Calculated properties

Q: What does r2SCAN+rVV10 give for K2PbSnBr6 in P4/mmm?
A: The atomic volume is 39.5 Å³/atom.

Task: estimate the DFT (PBEsol) result for BaSrTi₂O₆ in Fm3̄m.
Answer: theoretical direct gap Eg,dir 1.833 eV
In the lab, BaSrTi2O6 (alloy, Pm-3m) shows a smallest direct gap of 3.96 eV (film, optical transmittance).

Q: What does LAK give for cementite (Fe3C) in Pnma?
A: The near-Fermi-level density of states (DOS, window half-width ≈ 0.4 eV) is 0.548 states/eV per atom, the spin polarisation in the vicinity of the Fermi level is -33.58 % and the largest on-site spin moment is 2.704 μ_B.

Q: What does DFT (PBE) give for In₂Ga₂As₃P in P3m1?
A: The atomic volume is 25.9 Å³/atom.